Simulation summary

chalcopyrite CuGaSe2 (I-42d), +2.4% biaxial strain in the (001) plane by MACE-MPA-0 (machine-learned potential) -> cell volume per atom 23.1 Å³ per atom; vs experiment: unstrained CuGaSe2 (I-42d): volume = 21.76 Å³/atom (293 K, diffraction)
LiAlPBr (P63mc) by PBE (remark: doubtful: it includes the strain energy of another functional's geometry) -> ΔHf -0.24 eV/atom
ordered SnSe0.25S0.25Te0.5 (P4/mmm, tetragonal) by r2SCAN+rVV10 -> ΔHf -0.31 eV/atom
PbZr3O4F6 (Fm-3m, cubic), at 12 GPa by vdW-DF-cx -> calculated minimum direct band gap 3.379 eV